Task: estimate the MN15 result for KFeSSe in P2.
Answer: theoretical largest E_g near the Fermi energy 3.761 eV, theoretical HOMO-LUMO gap 3.761 eV and largest on-site spin moment 3.563 μB

Task: estimate the r²SCANh result for a phosphorus-on-nitrogen substitution (P_N) (next to 2 Si and 2 Sn) in rhombohedral ordered Sn1.5Ge0.5SiN4 in R3m (1 in 16) (remark: doubtful).
Answer: theoretical largest E_g near the Fermi energy 0.567 eV and theoretical HOMO-LUMO gap 0.567 eV

Task: estimate the B3LYP result for neutral aluminum on the phosphorus site (Al_P) in orthorhombic Ga2AlN2P in Imm2 (30-atom cell).
Answer: theoretical largest E_g near the Fermi energy 1.928 eV and theoretical HOMO-LUMO gap 1.928 eV

Task: estimate the GGA-PBEsol result for a chlorine-on-selenium substitution (Cl_Se) in rhombohedral ordered PbS0.125Se0.375Te0.5 in R-3m (1 in 6).
Answer: theoretical largest E_g near the Fermi energy 0.242 eV and theoretical HOMO-LUMO gap 0.000 eV

Task: estimate the TASK result for a tin-on-aluminum substitution (Sn_Al) (site 2 of 4) in trigonal In2Al4As5Sb in P3m1 (1 in 16) (remark: doubtful: the moment doesn't fit the electron count, so bands are partly filled on this k-mesh).
Answer: theoretical largest E_g near the Fermi energy 0.308 eV and theoretical HOMO-LUMO gap 0.000 eV

Task: estimate the DFT-LDA result for a cadmium-on-yttrium substitution (Cd_Y) (site 1 of 3) in monoclinic Y2O3 in C2/m (1 in 18).
Answer: theoretical largest E_g near the Fermi energy 3.924 eV and theoretical HOMO-LUMO gap 0.000 eV
In experiments on undoped Y2O3 (cubic, Ia-3), the band gap is 5.6 eV.

Task: estimate the TPSSh result for trigonal Rb3ErP2O8 in P-3m1 (remark: doubtful).
Answer: theoretical largest E_g near the Fermi energy 4.002 eV

Task: estimate the r²SCAN result for a scandium-on-hafnium substitution (Sc_Hf) (8-fold site) in tetragonal Hf3GeO8 in I-42m (1 in 12) (remark: doubtful: the moment doesn't fit the electron count, so bands are partly filled on this k-mesh).
Answer: theoretical largest E_g near the Fermi energy 5.088 eV and theoretical HOMO-LUMO gap 0.000 eV

Task: estimate the HSE result for Hg2Zn3SeTe4 in Cm.
Answer: theoretical largest E_g near the Fermi energy 0.542 eV and theoretical HOMO-LUMO gap 0.542 eV

Task: estimate the HSE result for neutral sulfur on the selenium site (S_Se) (site 3 of 4) in a sheet of ordered Sn0.75Ge0.25SSe (36-atom cell).
Answer: theoretical largest E_g near the Fermi energy 1.302 eV and theoretical HOMO-LUMO gap 1.302 eV

Task: estimate the GGA-PBEsol result for trigonal ordered Hf0.75Zr0.25S1.5Se0.5 in P3m1.
Answer: theoretical largest E_g near the Fermi energy 0.430 eV and theoretical HOMO-LUMO gap 0.430 eV

Task: estimate the DD-PBE0 result for a neutral oxygen-site vacancy (V_O) (site 2 of 2) in rhombohedral MgGa2HfO6 in R3 (40-atom cell).
Answer: theoretical largest E_g near the Fermi energy 4.626 eV and theoretical HOMO-LUMO gap 4.626 eV

Task: estimate the HSE result for ilmenite ZnSnO3.
Answer: theoretical largest E_g near the Fermi energy 3.421 eV and theoretical HOMO-LUMO gap 3.421 eV
Experimentally, ZnSnO3 (R-3) has an optical gap of 3.7 eV (at an unstated temperature, by optical absorption).

Task: estimate the HSE result for an iron-on-manganese substitution (Fe_Mn) in orthorhombic CsMnO4 in Pnma (1 in 4).
Answer: theoretical largest E_g near the Fermi energy 2.022 eV, theoretical HOMO-LUMO gap 2.022 eV, total spin magnetic moment of the cell 1 μB and largest on-site spin moment 0.844 μB

Q: What does DD-r²SCANH give for a neutral oxygen-site vacancy (V_O) (next to 1 Ge and 1 Si) in orthorhombic ordered Ge0.5Si0.5O2 in P2221 (24-atom cell)?
A: The theoretical largest E_g near the Fermi energy is 8.587 eV and the theoretical HOMO-LUMO gap is 8.587 eV.

Q: What does HISS give for an erbium-on-bismuth substitution (Er_Bi) (site 2 of 2) in trigonal GeBi4Te7 in P-3m1 (1 in 12) (remark: doubtful)?
A: The theoretical largest E_g near the Fermi energy is 1.157 eV.
Experiment gives undoped GeBi4Te7 (P-3m1) a band gap of 0.21 eV (electrical resistivity).

Task: estimate the r²SCAN+D3(BJ) result for monoclinic HfGe3O8 in C2/m.
Answer: theoretical largest E_g near the Fermi energy 2.843 eV and theoretical HOMO-LUMO gap 2.843 eV

Task: estimate the PBE0 result for YScO3 in R3.
Answer: theoretical largest E_g near the Fermi energy 6.843 eV and theoretical HOMO-LUMO gap 6.843 eV
Measurements on YScO3 (amorphous) find a band gap of 6.0 eV (film).

Task: estimate the HSE result for neutral gallium on the phosphorus site (Ga_P) in tetragonal ordered Ga0.2Al0.8P0.8As0.2 in I-4 (40-atom cell).
Answer: theoretical largest E_g near the Fermi energy 0.665 eV, theoretical HOMO-LUMO gap 0.665 eV, total spin magnetic moment of the cell 2 μB and largest on-site spin moment 0.297 μB

Q: What does r²SCAN give for Sc2Ni2BiSb in R3m?
A: The theoretical largest E_g near the Fermi energy is 0.278 eV and the theoretical HOMO-LUMO gap is 0.278 eV.

Task: estimate the HSE06+D3(BJ) result for orthorhombic Bi2OS2 in Cmme.
Answer: theoretical largest E_g near the Fermi energy 1.281 eV and theoretical HOMO-LUMO gap 1.281 eV
In the lab, Bi2OS2 (P4/nmm) shows an optical gap of 0.99 eV (from a Tauc plot that assumes a direct transition, at an unstated temperature, by diffuse reflectance, on a powder).

Task: estimate the GGA-PBEsol result for a neutral rubidium-site vacancy (V_Rb) in rhombohedral RbAlSbH in R3m (32-atom cell).
Answer: theoretical largest E_g near the Fermi energy 1.811 eV and theoretical HOMO-LUMO gap 0.000 eV

Task: estimate the HSE result for a neutral Se-on-S antisite in Pb4SSe2Te in P2/m (32-atom cell).
Answer: theoretical largest E_g near the Fermi energy 0.606 eV and theoretical HOMO-LUMO gap 0.606 eV

Q: What does DFT-LDA give for a neutral selenium-site vacancy (V_Se) (site 1 of 3) in a sheet of ZrSnSe4 (36-atom cell)?
A: The theoretical largest E_g near the Fermi energy is 0.373 eV and the theoretical HOMO-LUMO gap is 0.000 eV.

Q: What does HSE give for a lutetium-on-barium substitution (Lu_Ba) in NiAs-type BaO (6.25% Lu) (remark: doubtful: the k-mesh, or the interpolation on it, may be too coarse)?
A: The theoretical largest E_g near the Fermi energy is 3.747 eV, the total spin magnetic moment of the cell is 0.000 μB and the largest on-site spin moment is 0.000 μB.
Measurements on undoped BaO (rocksalt, Fm-3m) find a band gap of 4.0 eV.

Q: What does HSE give for a two-dimensional crystal of LiH2N?
A: The theoretical largest E_g near the Fermi energy is 4.138 eV and the theoretical HOMO-LUMO gap is 4.138 eV.

Task: estimate the HSE result for neutral magnesium on the calcium site (Mg_Ca) in tetragonal Rb2CaMgSb2 in P-4m2 (24-atom cell).
Answer: theoretical largest E_g near the Fermi energy 1.713 eV and theoretical HOMO-LUMO gap 1.713 eV

Task: estimate the DD-RSH-CAM result for Pd substituting for Ga in α-Ga2O3 in R-3c (1 in 16).
Answer: theoretical largest E_g near the Fermi energy 4.298 eV, theoretical HOMO-LUMO gap 4.298 eV, total spin magnetic moment of the cell 1 μB and largest on-site spin moment 0.684 μB
In experiments on undoped Ga2O3 (α, corundum, R-3c), the band gap is 5.1 eV.

Q: What does HSE give for monoclinic Ag2CdGeSe3Te in Cm?
A: The theoretical largest E_g near the Fermi energy is 0.768 eV and the theoretical HOMO-LUMO gap is 0.768 eV.

Task: estimate the r²SCANh result for CaY2O4 in Fd-3m.
Answer: theoretical largest E_g near the Fermi energy 5.666 eV and theoretical HOMO-LUMO gap 5.666 eV

Task: estimate the PBE0 result for Sb substituting for S (site 3 of 4) in MgZn4S4Te in R3m (1 in 16) (remark: doubtful: the run may have ended in a false, metastable or unconverged electronic or spin state).
Answer: theoretical largest E_g near the Fermi energy 1.267 eV, total spin magnetic moment of the cell 0.000 μB and largest on-site spin moment 0.220 μB

Task: estimate the HSE06+D3(BJ) result for an arsenic-on-sulfur substitution (As_S) in monoclinic SbSI in C2/m (1 in 12).
Answer: theoretical largest E_g near the Fermi energy 1.553 eV and theoretical HOMO-LUMO gap 0.000 eV
In the lab, undoped SbSI (phase not stated) shows an optical gap of 1.95 eV (single crystal, light polarized perpendicular to spontaneous polarization, optical absorption).